{"formula": "AuSn", "sg": "P-6m2", "xc": "r2SCAN", "volume [Å³ per atom]": 24.2, "expt.": "AuSn (P63/mmc): volume = 22.35 Å³/atom (diffraction)"}
{"formula": "FePtPdCu", "sg": "F222", "xc": "PBEsol", "volume [Å³ per atom]": 13.3}